{"formula": "Cr3Cs2KTe6", "sg": "C2/m, monoclinic", "xc": "DFT (PBEsol)", "formation enthalpy [eV per atom]": -0.48}
{"formula": "Al2Ir2La", "case": "(100)-oriented film, about 8 Å thick (on the ordered crystal's own axes), with Ga for the outermost Al", "xc": "HSE06 hybrid DFT", "calculated electronic band gap [eV]": 0.00}
{"formula": "Rb2PdI6 (rubidium hexaiodopalladate)", "sg": "I4/m, tetragonal", "case": "(101) surface, 19.0 Å film", "xc": "mTASK", "IP [eV]": 5.77}
{"formula": "N4NbTa2V(11-20) surface", "sg": "P-6m2, hexagonal", "case": "7.2 Å film", "xc": "SevenNet-0 (machine-learned potential)", "surface energy γ [J/m²]": 1.90}
{"formula": "GeSi3Sn2", "sg": "P3m1, trigonal", "case": "As_Sn (site 1 of 4), 1 in 12", "xc": "r2SCAN+SOC", "N(E) within ~0.4 eV of E_F [states/eV per atom]": 0.178}
{"formula": "Co2NiPd2Pt7", "sg": "I4mm, tetragonal", "xc": "DFT (PBEsol)", "formation enthalpy [eV per atom]": -0.05}
{"formula": "Ag6Ba2In(10-11) surface", "sg": "P-3m1, trigonal", "case": "8.2 Å film", "xc": "HSE06 hybrid DFT", "calculated electronic band gap [eV]": 0.00}
{"formula": "MnCo2Ga3", "sg": "P4/mmm", "case": "(110) surface, 3.9 Å film", "xc": "r2SCAN meta-GGA", "total magnetic moment per atom [μB per atom]": 1.17}
{"formula": "BeP2Sr2(100) surface", "sg": "Cmc21, orthorhombic", "case": "5.9 Å film", "xc": "r2SCAN meta-GGA", "surface energy γ [J/m²]": 0.85}
{"formula": "Ge3Si2Sn", "sg": "P21, monoclinic", "case": "Sn_Si^{0} (site 2 of 2), 24-atom cell", "xc": "HSE06 hybrid DFT", "N(E) within ~0.4 eV of E_F [states/eV per atom]": 0.034}
{"formula": "K2Ag2TiS4", "sg": "C222", "case": "neutral O interstitial, 36-atom cell, from the pure elements", "xc": "r2SCAN+rVV10", "remark": "doubtful: it includes the strain energy of another functional's geometry", "E_form [eV]": -0.83}
{"formula": "AuCuSn3", "sg": "P-1, triclinic", "case": "Cu_Au^{0}, 30-atom cell", "xc": "HSEsol", "N(E) within ~0.4 eV of E_F [states/eV per atom]": 0.368}
{"formula": "GaGeMn", "sg": "P4/nmm, tetragonal", "case": "Sb_Ge, 1 in 8", "xc": "r2SCAN meta-GGA", "energy of substitution [eV]": 0.34}
{"formula": "CaF2-type uranium dinitride", "case": "As_N, 1 in 32", "xc": "DFT (PBEsol)", "unit cell dimension a [Å]": 5.275, "average distance from the impurity site to the 4 nearest atoms [Å]": 2.555, "relative change in volume per atom [%]": 2.924}
{"formula": "GeTiV", "sg": "I4/mmm, tetragonal", "case": "N_i^{0}, 30-atom cell, from the pure elements", "xc": "DFT-LDA", "remark": "doubtful: it includes the strain energy of another functional's geometry", "E_form [eV]": -3.50}
{"formula": "AuBr3Fr4", "sg": "Cmmm, orthorhombic", "case": "V_Au^{0}, 32-atom cell, from the pure elements", "xc": "r2SCAN meta-GGA", "E_form [eV]": 0.68}
{"formula": "Ta7Mo", "sg": "Cmmm", "case": "Hf substituting for Ta (next to 8 Ta), 7.14% Hf", "xc": "r2SCAN+SOC", "N(E) within ~0.4 eV of E_F [states/eV per atom]": 1.185}
{"formula": "PbSr2(001) surface", "sg": "Pnma, orthorhombic", "case": "5.0 Å film", "xc": "HSE06 hybrid DFT", "remark": "doubtful: the run may have ended in a false, metastable or unconverged electronic or spin state", "IP [eV]": 2.61}
{"formula": "ilmenite-type MgGeO3", "sg": "R-3", "case": "S substituting for O, 4.17% S", "measured": "undoped MgGeO3 (Pbca): optical gap = 5.68 eV (polycrystal, 295 K, diffuse reflectance)", "xc": "HISS", "remark": "doubtful: the cell isn't fully relaxed", "calculated largest spacing between adjacent energy levels near the Fermi level [eV]": 5.949, "calculated HOMO-LUMO gap [eV]": 5.949}
{"formula": "Be2CuGaS4", "sg": "I-42m, tetragonal", "xc": "TASK", "calculated electronic band gap [eV]": 2.75}
{"formula": "HfS3SeZr", "sg": "C2/m, monoclinic", "case": "2D sheet, 2 layers", "xc": "r2SCAN+rVV10", "E_vac − E_CBM [eV]": 5.23}
{"formula": "CuF3", "case": "O substituting for F in a sheet, 1 in 24", "xc": "SevenNet-0 (machine-learned potential)", "energy of substitution [eV]": 2.44}
{"formula": "Na2Ti6O13 (sodium hexatitanate)", "sg": "C2/m, monoclinic", "case": "V_O^{0} (site 2 of 7), 42-atom cell, from the pure elements", "xc": "vdW-DF2", "remark": "doubtful: it includes the strain energy of another functional's geometry", "E_form [eV]": 5.94}
{"formula": "Ca2O8Zr3", "sg": "C2/m, monoclinic", "xc": "r2SCAN meta-GGA", "electron effective mass [m₀]": 1.10}